DFT results

rutile-type silicon(IV) oxide, at 4 GPa | BKS (force field) | volume: 7.6 Å³/atom; vs experimental value: SiO2 (P42/mnm) at ambient pressure: volume = 7.75 Å³/atom (diffraction)
RhH3 (R-3c) | GGA-PBE | volume: 6.8 Å³/atom
tetragonal ZrNbN2 (P4/mmm), +3.6% biaxial strain in the (001) plane | r²SCAN | volume: 12.0 Å³/atom
Ge3C (P63mc) | RPBE | volume: 18.5 Å³/atom
cuprite-type disilver oxide | PBE+D3(BJ) | volume: 17.9 Å³/atom; vs experimental value: volume = 17.50 Å³/atom (diffraction)
Mg5ZnO6 (Cmmm), -1% biaxial strain in the (001) plane | LDA | volume: 9.2 Å³/atom
tetragonal P2O2S (I4/mmm) | GGA-PBEsol | volume: 11.4 Å³/atom
orthorhombic FeCo3 (Pmm2), -0.5% biaxial strain in the (001) plane | rev-vdW-DF2 | volume: 10.7 Å³/atom